At the PBEsol level, cubic MnCo2Al [Fm-3m, #225] (remark: without LO-TO splitting) shows a top zone-centre optical mode of 359 1/cm.
According to PET-OMat-S (machine-learned potential), CaAu2Ge2 [I4/mmm] (remark: without LO-TO splitting) has a top zone-centre optical mode of 249 1/cm.
At the rVV10 level, monoclinic CoC2N2S2 [C2/m, #12] (external pressure of 1 GPa) (remark: doubtful; without LO-TO splitting) shows a top zone-centre optical mode of 2117 1/cm.
At the BEEF-vdW level, CuAu-ordered CuInS2 [P-4m2] (+1% biaxial strain in the (001) plane, other dimensions held) (remark: without LO-TO splitting) shows a top zone-centre optical mode of 272 1/cm. Measurements on unstrained CuInS2 (I-42d) find a highest zone-centre phonon of 328 cm⁻¹ (infrared spectroscopy).